Simulation summary

Q: What does PBEsol give for ordered Cs0.25Rb0.75I in Pm-3m, no. 221?
A: The longitudinal sound velocity v_l (polycrystalline) is 2.175 km s⁻¹, the polycrystalline shear wave velocity is 1.164 km s⁻¹ and the Debye temperature Θ_D from the average sound velocity is 104.5 K.

Q: What does PET-OMAD-S (machine-learned potential) give for antifluorite magnesium stannide in Fm-3m, no. 225?
A: The longitudinal sound velocity v_l (polycrystalline) is 4.450 km s⁻¹, the polycrystalline shear wave velocity is 2.441 km s⁻¹ and the Debye temperature Θ_D from the average sound velocity is 275.3 K.
Measurements on it find a Debye temperature of 340 K (from elastic constants, from measured elastic constants).

Q: What does PBEsol give for strontium hexaboride in Pm-3m, no. 221?
A: The longitudinal sound velocity v_l (polycrystalline) is 9.306 km s⁻¹, the polycrystalline shear wave velocity is 5.670 km s⁻¹ and the Debye temperature Θ_D from the average sound velocity is 854.2 K.
As measured, it has a Debye temperature of 889 K.

Q: What does PBEsol give for ZrTaSi in Ima2, no. 46?
A: The longitudinal sound velocity v_l (polycrystalline) is 5.862 km s⁻¹, the polycrystalline shear wave velocity is 3.480 km s⁻¹ and the Debye temperature Θ_D from the average sound velocity is 444.6 K.

Q: What does EAM (force field) give for CoCuAl2 in Fm-3m?
A: The longitudinal sound velocity v_l (polycrystalline) is 4.444 km s⁻¹, the polycrystalline shear wave velocity is 1.964 km s⁻¹ and the Debye temperature Θ_D from the average sound velocity is 278.4 K.

Q: What does PBEsol give for Ca3Tl2Cd in P-3m1, no. 164?
A: The longitudinal sound velocity v_l (polycrystalline) is 3.201 km s⁻¹, the polycrystalline shear wave velocity is 1.832 km s⁻¹ and the Debye temperature Θ_D from the average sound velocity is 201.1 K.

Q: What does PET-OMAD-S (machine-learned potential) give for Heusler ScCu2Ga in Fm-3m, no. 225?
A: The longitudinal sound velocity v_l (polycrystalline) is 4.689 km s⁻¹, the polycrystalline shear wave velocity is 2.232 km s⁻¹ and the Debye temperature Θ_D from the average sound velocity is 308.8 K.

Task: estimate the PET-OMAD-S (machine-learned potential) result for rock-salt lead selenide.
Answer: longitudinal sound velocity v_l (polycrystalline) 3.028 km s⁻¹, polycrystalline shear wave velocity 1.609 km s⁻¹ and Debye temperature Θ_D from the average sound velocity 175.4 K
As measured, PbSe (Fm-3m) has a longitudinal speed of sound of 3220 m/s, or 3.22 km/s (NaCl type), a transverse speed of sound of 1760 m/s (NaCl type) and a Debye temperature of 156 K (0 K).

Task: estimate the PBE result for cubic lithium sulfide.
Answer: longitudinal sound velocity v_l (polycrystalline) 7.185 km s⁻¹, polycrystalline shear wave velocity 4.487 km s⁻¹ and Debye temperature Θ_D from the average sound velocity 590.6 K

Task: estimate the PBE result for rock-salt tin telluride in Fm-3m, no. 225.
Answer: longitudinal sound velocity v_l (polycrystalline) 3.545 km s⁻¹, polycrystalline shear wave velocity 2.112 km s⁻¹ and Debye temperature Θ_D from the average sound velocity 217.3 K
Experiment gives it a longitudinal speed of sound of 3.23 km/s (298 K), a transverse speed of sound of 1838 m/s and a Debye temperature of 132 K (cubic).

Task: estimate the PET-OMat-S (machine-learned potential) result for HfPtSi in F-43m.
Answer: longitudinal sound velocity v_l (polycrystalline) 4.844 km s⁻¹, polycrystalline shear wave velocity 2.510 km s⁻¹ and Debye temperature Θ_D from the average sound velocity 314.3 K

Task: estimate the PET-OMAD-S (machine-learned potential) result for ZrIr2Zn in Fm-3m.
Answer: longitudinal sound velocity v_l (polycrystalline) 4.560 km s⁻¹, polycrystalline shear wave velocity 2.173 km s⁻¹ and Debye temperature Θ_D from the average sound velocity 292.8 K

Q: What does PET-OMat-S (machine-learned potential) give for Hf3SiN4 in Pm-3m, no. 221?
A: The longitudinal sound velocity v_l (polycrystalline) is 5.552 km s⁻¹, the polycrystalline shear wave velocity is 2.882 km s⁻¹ and the Debye temperature Θ_D from the average sound velocity is 425.1 K.

Task: estimate the PET-OMat-S+D3(BJ) (machine-learned potential) result for rock-salt MgSe in Fm-3m.
Answer: longitudinal sound velocity v_l (polycrystalline) 5.447 km s⁻¹, polycrystalline shear wave velocity 3.289 km s⁻¹ and Debye temperature Θ_D from the average sound velocity 399.2 K

Task: estimate the PBEsol result for ordered Al0.5In0.5Sb in P-4m2, no. 115.
Answer: longitudinal sound velocity v_l (polycrystalline) 4.022 km s⁻¹, polycrystalline shear wave velocity 2.214 km s⁻¹ and Debye temperature Θ_D from the average sound velocity 231.8 K

Q: What does PET-OMAD-S (machine-learned potential) give for rock-salt NaCl in Fm-3m?
A: The longitudinal sound velocity v_l (polycrystalline) is 4.558 km s⁻¹, the polycrystalline shear wave velocity is 2.641 km s⁻¹ and the Debye temperature Θ_D from the average sound velocity is 311.1 K.
As measured, it has a longitudinal speed of sound of 4.63 km/s (298 K), a transverse speed of sound of 2.603 km/s (rock salt, 295 K, Hill average of measured single-crystal constants, ultrasonic pulse) and a Debye temperature of 321 K (cubic, single crystal).

Task: estimate the PET-OMAD-S (machine-learned potential) result for B1 scandium nitride (at 6 GPa).
Answer: longitudinal sound velocity v_l (polycrystalline) 10.06 km s⁻¹, polycrystalline shear wave velocity 6.273 km s⁻¹ and Debye temperature Θ_D from the average sound velocity 930.8 K
Measurements on ScN (Fm-3m) at ambient pressure find a Debye temperature of 721 K.

Q: What does PBEsol give for ZrTiNi2Sn2 in P-4m2, no. 115?
A: The longitudinal sound velocity v_l (polycrystalline) is 5.546 km s⁻¹, the polycrystalline shear wave velocity is 3.140 km s⁻¹ and the Debye temperature Θ_D from the average sound velocity is 398.2 K.

Q: What does PET-OMAD-S (machine-learned potential) give for ScRh3 in Pm-3m?
A: The longitudinal sound velocity v_l (polycrystalline) is 5.433 km s⁻¹, the polycrystalline shear wave velocity is 2.850 km s⁻¹ and the Debye temperature Θ_D from the average sound velocity is 389.4 K.

Q: What does PBEsol give for ordered Ba0.75Sr0.25Cl2 in Pm-3m, no. 221?
A: The longitudinal sound velocity v_l (polycrystalline) is 3.843 km s⁻¹, the polycrystalline shear wave velocity is 1.942 km s⁻¹ and the Debye temperature Θ_D from the average sound velocity is 207.5 K.

Q: What does PET-OMAD-S (machine-learned potential) give for B2 ScRu in Pm-3m?
A: The longitudinal sound velocity v_l (polycrystalline) is 5.190 km s⁻¹, the polycrystalline shear wave velocity is 2.525 km s⁻¹ and the Debye temperature Θ_D from the average sound velocity is 336.3 K.

Q: What does CHGNet 0.3.0 (machine-learned potential) give for dipotassium sodium hexafluoroaluminate in Fm-3m, no. 225?
A: The longitudinal sound velocity v_l (polycrystalline) is 5.075 km s⁻¹, the polycrystalline shear wave velocity is 2.865 km s⁻¹ and the Debye temperature Θ_D from the average sound velocity is 393.2 K.

Q: What does PBE give for w-boron nitride?
A: The longitudinal sound velocity v_l (polycrystalline) is 15.97 km s⁻¹, the polycrystalline shear wave velocity is 10.53 km s⁻¹ and the Debye temperature Θ_D from the average sound velocity is 1892 K.
In the lab, it shows a longitudinal speed of sound of 16000 m/s, or 16 km/s (wurtzite, orientational average, inelastic X-ray scattering), a transverse speed of sound of 11450 m/s (wurtzite, orientational average, inelastic X-ray scattering) and a Debye temperature of 1400 K (wurtzite, 300 K).

Task: estimate the PET-OMAD-S (machine-learned potential) result for OsAl in Pm-3m.
Answer: longitudinal sound velocity v_l (polycrystalline) 5.359 km s⁻¹, polycrystalline shear wave velocity 2.891 km s⁻¹ and Debye temperature Θ_D from the average sound velocity 404.5 K

Task: estimate the PBEsol result for ordered Mg0.5Zn0.5O in P4/mmm, no. 123 (+3% shear strain between [001] and [100]).
Answer: longitudinal sound velocity v_l (polycrystalline) 7.546 km s⁻¹, polycrystalline shear wave velocity 4.256 km s⁻¹ and Debye temperature Θ_D from the average sound velocity 664.5 K

Q: What does PBEsol give for rock-salt potassium bromide in Fm-3m, no. 225?
A: The longitudinal sound velocity v_l (polycrystalline) is 3.066 km s⁻¹, the polycrystalline shear wave velocity is 1.705 km s⁻¹ and the Debye temperature Θ_D from the average sound velocity is 172.4 K.
As measured, it has a longitudinal speed of sound of 3.08 km/s (at 298 K), a transverse speed of sound of 1.695 km/s (isotropic speed) and a Debye temperature of 177 K (calorimetric, low-temperature limit).

Task: estimate the MACE-MPA-0 (machine-learned potential) result for YCu in Pm-3m, no. 221.
Answer: longitudinal sound velocity v_l (polycrystalline) 4.443 km s⁻¹, polycrystalline shear wave velocity 2.413 km s⁻¹ and Debye temperature Θ_D from the average sound velocity 288.9 K
Measurements on YCu (Pnma) find a Debye temperature of 260 K (calorimetric, calorimetry 2-80 K).

Q: What does PET-OMAD-S (machine-learned potential) give for zinc-blende ZnS in F-43m?
A: The longitudinal sound velocity v_l (polycrystalline) is 5.348 km s⁻¹, the polycrystalline shear wave velocity is 2.819 km s⁻¹ and the Debye temperature Θ_D from the average sound velocity is 350.3 K.
Experiment gives it a longitudinal speed of sound of 5.51 km/s (β), a transverse speed of sound of 2.776 km/s (295 K, Voigt-Reuss-Hill average of measured elastic constants) and a Debye temperature of 339 K (zincblende, calorimetric, low-temperature limit).

Task: estimate the PET-OMAD-S (machine-learned potential) result for MgCu2-type HfMo2.
Answer: longitudinal sound velocity v_l (polycrystalline) 4.584 km s⁻¹, polycrystalline shear wave velocity 2.007 km s⁻¹ and Debye temperature Θ_D from the average sound velocity 259.6 K

Q: What does PBEsol give for zinc-blende AlAs in F-43m (-0.75% biaxial strain in the (110) plane)?
A: The longitudinal sound velocity v_l (polycrystalline) is 5.864 km s⁻¹, the polycrystalline shear wave velocity is 3.260 km s⁻¹ and the Debye temperature Θ_D from the average sound velocity is 381.9 K.
Experiment gives unstrained AlAs (F-43m) a longitudinal speed of sound of 5.7 km/s (approximate, derived from GaAs/AlAs superlattice line frequencies with elastic model, along growth axis, Raman folded acoustic phonons). Experiment gives unstrained AlAs (sphalerite, F-43m) a Debye temperature of 417 K.

Q: What does PBEsol give for zinc oxide (-0.75% biaxial strain in the (0001) plane)?
A: The longitudinal sound velocity v_l (polycrystalline) is 5.936 km s⁻¹, the polycrystalline shear wave velocity is 2.592 km s⁻¹ and the Debye temperature Θ_D from the average sound velocity is 383.8 K.
When unstrained ZnO (P63mc) is measured, the longitudinal speed of sound is 6.4 km/s (300 K). When unstrained ZnO (wurtzite, P63mc) is measured, the transverse speed of sound is 2.857 km/s (single crystal, 298 K, Hill average from single-crystal constants, ultrasonic pulse) and the Debye temperature is 416 K (calorimetric, low-temperature limit).

Q: What does PBE give for CsCl-type CsI in Pm-3m?
A: The longitudinal sound velocity v_l (polycrystalline) is 2.361 km s⁻¹, the polycrystalline shear wave velocity is 1.329 km s⁻¹ and the Debye temperature Θ_D from the average sound velocity is 121.4 K.
As measured, it has a longitudinal speed of sound of 2.225 km/s (CsCl type, 286 K, Hill average of single-crystal elastic constants, ultrasonic pulse), a transverse speed of sound of 1.267 km/s (CsCl structure, polycrystal, derived from elastic constants and density, VRH average) and a Debye temperature of 124 K (single crystal, calorimetric, specific heat at 1.7-20 K).